DFT results

We ran DFT (r2SCAN) on trigonal CoC6N6H3 [P-31m] and found that its V/N is 12.4 Å³/atom. We ran DFT (r2SCAN) on monoclinic Pd4AuSn [C2/m] and found that its V/N is 16.1 Å³/atom. We ran DFT (r2SCAN) on ZrTi3Pd12 [P4/mmm] and found that its V/N is 15.1 Å³/atom. When cubic ScMgCuAg [F-43m] is calculated with DFT (r2SCAN), the V/N is 17.5 Å³/atom. When orthorhombic LaAg3Al2 [Cmcm] is calculated with DFT (r2SCAN), the V/N is 20.7 Å³/atom. Experiment gives LaAg3Al2 (P6/mmm) a volume of 20.21 Å³/atom (diffraction). When TmAgHfS4 [Imma] is calculated with DFT (r2SCAN), the V/N is 23.0 Å³/atom. We ran DFT (r2SCAN) on hexagonal Y8NiIn3 [P6_3mc] and found that its V/N is 27.5 Å³/atom. When tetragonal Pa2MoSi2 [P4/mbm] is calculated with DFT (r2SCAN), the V/N is 19.5 Å³/atom. We ran DFT (r2SCAN) on Pt3Tl2 [P63/mmc] and found that its V/N is 19.6 Å³/atom. In experiments on it, the volume is 19.11 Å³/atom (diffraction). When tetragonal Mg2NiRh2PdZn2 [P-4m2] is calculated with DFT (r2SCAN), the V/N is 13.7 Å³/atom. When tetragonal Sr2Pd3ZnAl4 [P-4m2] is calculated with DFT (r2SCAN), the V/N is 20.2 Å³/atom. When orthorhombic HfTaW [Imma] is calculated with DFT (r2SCAN), the V/N is 18.9 Å³/atom. When orthorhombic MnCo [Pmm2] is calculated with DFT (r2SCAN), the V/N is 12.4 Å³/atom. We ran DFT (r2SCAN) on rhombohedral CoIr2Ga4 [R-3m] and found that its V/N is 14.7 Å³/atom. We ran DFT (r2SCAN) on hexagonal Hf2CoP2 [P6_3/mmc] and found that its V/N is 15.4 Å³/atom. When monoclinic Ba2InF7 [P2_1/c] is calculated with DFT (r2SCAN), the V/N is 16.1 Å³/atom. When NaOsCl6 [P42/m] is calculated with r2SCAN+rVV10, the V/N is 24.8 Å³/atom. When MgIr3B [P-62m] is calculated with DFT (r2SCAN), the V/N is 13.4 Å³/atom. We ran r2SCAN+rVV10 on triclinic C14H18Cl2CrN2 [P-1] and found that its V/N is 9.7 Å³/atom. In experiments on it, the volume is 10.42 Å³/atom (203 K, diffraction). When tetragonal TiTaCo2Ir2Zn2 [P-4m2] is calculated with DFT (r2SCAN), the V/N is 13.7 Å³/atom. When orthorhombic SrRhAs2 [Cmcm] is calculated with DFT (r2SCAN), the V/N is 21.3 Å³/atom. When monoclinic Na6Ca3U2O12 [C2] is calculated with DFT (r2SCAN), the V/N is 14.2 Å³/atom. We ran DFT (r2SCAN) on V3Fe4 [R-3] and found that its V/N is 12.5 Å³/atom. We ran DFT (r2SCAN) on monoclinic K4UO2(CO3)3 [C2/c] and found that its V/N is 15.1 Å³/atom. Measurements on it find a volume of 15.11 Å³/atom (diffraction). We ran DFT (r2SCAN) on hexagonal HfRhIr [P6_3/mmc] and found that its V/N is 15.9 Å³/atom. When cubic K2HoPuO6 [Fm-3m] is calculated with DFT (r2SCAN), the V/N is 15.1 Å³/atom. We ran DFT (r2SCAN) on RbLiZn3O4 [Cm] and found that its V/N is 12.6 Å³/atom. When monoclinic Mg2In6Ga [C2/m] is calculated with DFT (r2SCAN), the V/N is 24.4 Å³/atom. We ran DFT (r2SCAN) on tetragonal RbCdClF2 [P4mm] and found that its V/N is 22.6 Å³/atom. We ran DFT (r2SCAN) on Ti2V3W2 [R-3m] and found that its V/N is 15.2 Å³/atom. We ran r2SCAN+rVV10 on orthorhombic YMnInS3 [Pnma] and found that its V/N is 24.6 Å³/atom. When orthorhombic SmCo2Al8 [Pbam] is calculated with DFT (r2SCAN), the V/N is 15.9 Å³/atom.